DFT results

According to DFT (PBEsol), rutile germanium oxide (+2.4% biaxial strain in the (001) plane) has an average volume per atom of 9.7 Å³ per atom. When unstrained GeO2 (P42/mnm) is measured, the volume is 9.26 Å³/atom (diffraction).
At the DFT (r2SCAN) level, a two-dimensional (2D) nanosheet of Bi2InSbTe6 (remark: doubtful) shows an E_vac − E_VBM of 5.30 eV.
At the DFT (PBE) level, HfSnCl8 (No. 3) (on the lattice of HfTiCl8) shows a calculated bandgap energy of 2.23 eV.
At the DFT (PBEsol) level, LaTiO3 (P3m1) shows an average volume per atom of 12.8 Å³ per atom. As measured, LaTiO3 (Pm-3m) has a volume of 12.05 Å³/atom (diffraction).
According to DFT (r2SCAN), Pd6GeBi (R-3m) has a unit-cell edge length a of 4.508 angstrom, a cell parameter along the c axis of 22.07 angstrom, a mass density of 11.80 g/cc, a mean nearest-neighbor separation of 2.627 angstrom, a shortest bond length from Bi to its first coordination sphere of 2.861 angstrom and a longest Bi–neighbour distance in the first coordination sphere of 3.128 angstrom.
At the DFT (PBEsol) level, NaCu3O2 (No. 166) shows an elastic-constant Debye temperature TD of 165.0 K.
According to DFT (PBE), ordered Mo0.5W0.5O3 (No. 99) (-3.6% uniaxial strain along [110]) has a unit-cell edge length a of 5.217 angstrom, a mass density of 5.395 g/cc and a shortest bond length from O to its first coordination sphere of 1.703 angstrom.
According to SevenNet-l3i5 (machine-learned potential), platinum diphosphide (No. 15) has an average volume per atom of 17.5 Å³ per atom. Experimentally, PtP2 (Pa-3) has a volume of 15.40 Å³/atom (diffraction).
According to hybrid DFT (HSE06), LuIn2GaO6 (No. 187) has a calculated direct band gap of 3.075 eV.
According to DFT-LDA, BiMnTe3 (No. 12) (remark: doubtful: it includes the strain energy of another functional's geometry) has a formation enthalpy of 0.00 eV atom⁻¹.
At the DFT (PBEsol) level, Zr2PbSiO8 (No. 119) (+2.4% uniaxial strain along [001], other dimensions held) shows a mean nearest-neighbor separation of 1.897 angstrom, a shortest bond length from Si to its first coordination sphere of 1.669 angstrom and a longest Si–neighbour distance in the first coordination sphere of 1.669 angstrom.
At the RPBE level, TaMnNiAl (F-43m) shows an average volume per atom of 13.7 Å³ per atom.